{"formula": "Pt3Al7", "sg": "Im-3m", "xc": "SevenNet-0 (machine-learned potential)", "polycrystalline longitudinal sound velocity [km/s]": 4.419, "polycrystalline shear wave velocity [km/s]": 1.632, "Debye temperature from elastic wave velocities [K]": 214.1}
{"formula": "cubic perovskite cesium magnesium fluoride", "xc": "PET-MAD-S 1.6 (machine-learned potential)", "polycrystalline longitudinal sound velocity [km/s]": 5.204, "polycrystalline shear wave velocity [km/s]": 2.977, "Debye temperature from elastic wave velocities [K]": 401.7}
{"formula": "NaCl-type tin monoselenide", "xc": "CHGNet 0.3.0 (machine-learned potential)", "polycrystalline longitudinal sound velocity [km/s]": 2.910, "polycrystalline shear wave velocity [km/s]": 0.682, "Debye temperature from elastic wave velocities [K]": 76.50, "measured": "SnSe (Pnma): transverse speed of sound 1250 m/s (ultrasonic pulse echo); SnSe (orthorhombic, Pnma): Debye temperature 210 K (80 K); SnSe (α, Pnma): longitudinal speed of sound 2717 m/s, or 2.717 km/s"}
{"formula": "Cs2RbGaF6", "sg": "Fm-3m, cubic", "xc": "PET-OMAD-S (machine-learned potential)", "polycrystalline longitudinal sound velocity [km/s]": 3.519, "polycrystalline shear wave velocity [km/s]": 1.820, "Debye temperature from elastic wave velocities [K]": 227.3}
{"formula": "Pt7Sb", "sg": "Fm-3m", "xc": "PBEsol", "polycrystalline longitudinal sound velocity [km/s]": 3.961, "polycrystalline shear wave velocity [km/s]": 1.470, "Debye temperature from elastic wave velocities [K]": 198.6}
{"formula": "ordered PbSe0.75S0.25", "sg": "Pm-3m, cubic", "xc": "r2SCAN", "polycrystalline longitudinal sound velocity [km/s]": 3.412, "polycrystalline shear wave velocity [km/s]": 1.931, "Debye temperature from elastic wave velocities [K]": 208.7}
{"formula": "rock-salt cadmium oxide", "xc": "PBE", "polycrystalline longitudinal sound velocity [km/s]": 4.895, "polycrystalline shear wave velocity [km/s]": 2.403, "Debye temperature from elastic wave velocities [K]": 336.0, "measured": "Debye temperature 415 K (cubic)"}
{"formula": "AgPb3", "sg": "Pm-3m", "xc": "MACE-MPA-0 (machine-learned potential)", "polycrystalline longitudinal sound velocity [km/s]": 2.203, "polycrystalline shear wave velocity [km/s]": 0.875, "Debye temperature from elastic wave velocities [K]": 96.78}
{"formula": "niobium dioxide (NbO2)", "sg": "Pa-3, cubic", "xc": "MACE-MPA-0 (machine-learned potential)", "polycrystalline longitudinal sound velocity [km/s]": 7.322, "polycrystalline shear wave velocity [km/s]": 3.111, "Debye temperature from elastic wave velocities [K]": 467.5, "measured": "NbO2 (I41/a): Debye temperature 597 K (from elastic constants, from low-temperature ultrasonic elastic constants); NbO2 (tetragonal, I41/a): longitudinal speed of sound 7.877 km/s (298 K, Hill average from single-crystal constants, ultrasonic pulse), transverse speed of sound 4.041 km/s (296 K, Hill average from single-crystal constants, ultrasonic pulse)"}
{"formula": "rock-salt tin(II) telluride", "sg": "Fm-3m, cubic", "xc": "AM05", "polycrystalline longitudinal sound velocity [km/s]": 3.609, "polycrystalline shear wave velocity [km/s]": 2.138, "Debye temperature from elastic wave velocities [K]": 223.8, "measured": "longitudinal speed of sound 3005 m/s, transverse speed of sound 1838 m/s, Debye temperature 140 K (cubic)"}
{"formula": "gamma-copper(I) chloride", "xc": "PBEsol", "remark": "doubtful", "polycrystalline longitudinal sound velocity [km/s]": 4.270, "polycrystalline shear wave velocity [km/s]": 1.522, "Debye temperature from elastic wave velocities [K]": 194.8, "measured": "longitudinal speed of sound 3.512 km/s (zincblende, Hill average from single-crystal stiffnesses, ultrasonic pulse), transverse speed of sound 1.456 km/s (zincblende, Hill average from single-crystal stiffnesses, ultrasonic pulse), Debye temperature 180.4 K (from elastic constants)"}
{"formula": "InGaAlN3", "sg": "Imm2, orthorhombic", "xc": "PBEsol", "polycrystalline longitudinal sound velocity [km/s]": 7.081, "polycrystalline shear wave velocity [km/s]": 3.864, "Debye temperature from elastic wave velocities [K]": 555.9}
{"formula": "cesium tin bromide (CsSnBr3)", "sg": "Pm-3m, cubic", "case": "fixed CsSnI3 cell", "xc": "PET-OMat-S (machine-learned potential)", "polycrystalline longitudinal sound velocity [km/s]": 2.030, "polycrystalline shear wave velocity [km/s]": 1.246, "Debye temperature from elastic wave velocities [K]": 111.2}
{"formula": "Sc3BSn", "sg": "Pm-3m, cubic", "xc": "PBE", "polycrystalline longitudinal sound velocity [km/s]": 6.350, "polycrystalline shear wave velocity [km/s]": 3.980, "Debye temperature from elastic wave velocities [K]": 479.1}
{"formula": "L12 Au3Ni", "xc": "SevenNet-0 (machine-learned potential)", "polycrystalline longitudinal sound velocity [km/s]": 3.149, "polycrystalline shear wave velocity [km/s]": 0.923, "Debye temperature from elastic wave velocities [K]": 123.4}
{"formula": "titanium trialuminide (TiAl3)", "sg": "Pm-3m, cubic", "case": "fixed HfAl3 cell", "xc": "MACE-MPA-0 (machine-learned potential)", "polycrystalline longitudinal sound velocity [km/s]": 6.400, "polycrystalline shear wave velocity [km/s]": 3.826, "Debye temperature from elastic wave velocities [K]": 491.3, "measured": "unstrained TiAl3 (I4/mmm): Debye temperature 681 K (single crystal, 295 K, from elastic constants, ultrasonic velocities)"}
{"formula": "TiMoCo4", "sg": "F-43m, cubic", "xc": "PET-OMat-S (machine-learned potential)", "polycrystalline longitudinal sound velocity [km/s]": 6.240, "polycrystalline shear wave velocity [km/s]": 3.508, "Debye temperature from elastic wave velocities [K]": 506.7}
{"formula": "AuBi2", "sg": "Fm-3m, cubic", "xc": "SevenNet-0 (machine-learned potential)", "polycrystalline longitudinal sound velocity [km/s]": 2.616, "polycrystalline shear wave velocity [km/s]": 0.909, "Debye temperature from elastic wave velocities [K]": 99.57}
{"formula": "zinc-blende boron phosphide", "sg": "F-43m, cubic", "xc": "r2SCAN+rVV10", "polycrystalline longitudinal sound velocity [km/s]": 11.63, "polycrystalline shear wave velocity [km/s]": 7.641, "Debye temperature from elastic wave velocities [K]": 1100, "measured": "Debye temperature 950 K (calorimetric, T→0 limit from published cryogenic heat capacities)"}
{"formula": "calcium disilicide (CaSi2)", "sg": "P4332, cubic", "xc": "PET-OMat-S (machine-learned potential)", "polycrystalline longitudinal sound velocity [km/s]": 5.909, "polycrystalline shear wave velocity [km/s]": 2.462, "Debye temperature from elastic wave velocities [K]": 297.6}
{"formula": "ordered Si0.5Ge0.5", "sg": "P63/mmc, hexagonal", "xc": "LDA", "polycrystalline longitudinal sound velocity [km/s]": 5.133, "polycrystalline shear wave velocity [km/s]": 2.586, "Debye temperature from elastic wave velocities [K]": 334.2}
{"formula": "In4CN3", "sg": "Pm-3m, cubic", "xc": "MACE-MPA-0 (machine-learned potential)", "polycrystalline longitudinal sound velocity [km/s]": 5.977, "polycrystalline shear wave velocity [km/s]": 3.373, "Debye temperature from elastic wave velocities [K]": 475.2}
{"formula": "cubic Laves phase NaPt2", "xc": "r2SCAN", "polycrystalline longitudinal sound velocity [km/s]": 4.301, "polycrystalline shear wave velocity [km/s]": 2.419, "Debye temperature from elastic wave velocities [K]": 307.9}
{"formula": "gallium antimonide (GaSb)", "sg": "F-43m, cubic", "case": "fixed InSb cell", "xc": "PET-OMAD-S (machine-learned potential)", "polycrystalline longitudinal sound velocity [km/s]": 3.424, "polycrystalline shear wave velocity [km/s]": 2.262, "Debye temperature from elastic wave velocities [K]": 226.2, "measured": "unstrained GaSb (zincblende, F-43m): Debye temperature 266 K (300 K)"}